Calculated properties

Crystal, Symmetry, Case, Theory, Remark, Net magnetic moment [μB/atom], expt.
Ti2Co3Al, P4/mmm, -, r²SCAN, -, 0.4, -
ZnMnSn, P4/nmm, -, HSE06, not the ground state, 1.3, -
VCoSi, "P-62m, no. 189", -, PBEsol, -, 0.0, -
RbCrS2, "R3m, no. 160", "biaxial ε_∥ = -2%, (10-10) plane", PBEsol+SOC, -, 0.7, -
IrCo2AlGa2, "I4mm, no. 107", -, r²SCAN, -, 0.1, -
LaCo4Ga, Cmmm, -, r²SCAN, -, 1.0, -
MnNi2CuN, "P4/mmm, no. 123", -, r²SCAN, not the ground state, 0.8, -
Mn2Fe4AlIn5, "I4/mmm, no. 139", -, PBEsol, -, 1.2, -
cubic perovskite BaFeO3, -, -, WC, -, 0.7, "saturation moment per atom 0.7 μB (cubic perovskite, powder, in a saturating field, magnetisation)"
Ag2FeSnS4, Fmm2, -, LDA, -, 0.0, -
MgScIrNi, F-43m, on the lattice of MgScIrRh, revTPSS, -, 0.0, -
MnPtNi4, Cmmm, +0.75% uniaxial strain along [100], HSE12s, -, 1.4, -
Co2FeAl, Fm-3m, -2% biaxial strain in the (001) plane, LDA, -, 1.2, "unstrained Co2FeAl (L2_1, Fm-3m): saturation moment per atom 1.32 μB (4 K)"
CuNiO2, C2/m, +0.5% biaxial strain in the (001) plane, PBEsol, -, 0.2, -
Ni8Ga, "I4/mmm, no. 139", -, r2SCAN+rVV10, -, 0.5, -
CaZrCo2, "P4/mmm, no. 123", -, rSCAN, -, 0.3, -
Na3VH6, R-3, -, HSE06, -, 0.2, -
CeCuGe, "P63/mmc, no. 194", "biaxial ε_∥ = -0.8%, (0001) plane", r2SCAN-L, -, 0.3, "unstrained CeCuGe (P63/mmc): saturation moment per atom 0.4 μB (powder, 4.2 K, magnetization to 35 T extrapolated to zero field)"
Cu2Co2PtNi, "P4/mmm, no. 123", -, LDA, -, 0.7, -
CuAl2-type FeGe2, -, -, r²SCAN, -, 0.6, -
CoRh2Pt, "I-4m2, no. 119", -, HSE06, -, 1.0, -
Nb5Fe, "P4/mmm, no. 123", "biaxial ε_∥ = -0.8%, (001) plane", TASK, -, 0.1, -
full-Heusler ScCo2Sn, -, "biaxial ε_∥ = -1.5%, (001) plane", HSE06, -, 0.7, unstrained ScCo2Sn (Fm-3m): saturation moment per atom 0.255 μB (at 4.2 or 5 K)
Mn2C, "Pnnm, no. 58", -, HSE06, doubtful, 2.0, -
FeNi2S4, "C2/m, no. 12", in the FeNi2Se4 lattice, WC, -, 0.3, -
VF2Cl2, P2/c, at 1.5 GPa, LDA+U, -, 0.2, -
FeMn3Al4, "P4/mmm, no. 123", -, PBEsol, doubtful: it relaxed to a cell whose proportions differ from the given one's by over 8%, 0.7, -
GdAlO3, R-3c, -, PBEsol+U+D4, -, 1.4, -
LaCo2Si2, I4/mmm, on the lattice of LaOs2Si2, HSE06, -, 0.7, -
CaIrMnSi2, "I-4m2, no. 119", -, r²SCAN, -, 0.5, -
CdGdNiGe2, "F222, no. 22", -, HSE06, -, 1.4, -
CoC2N2S2, "P-1, no. 2", -, LDA+U, -, 0.0, -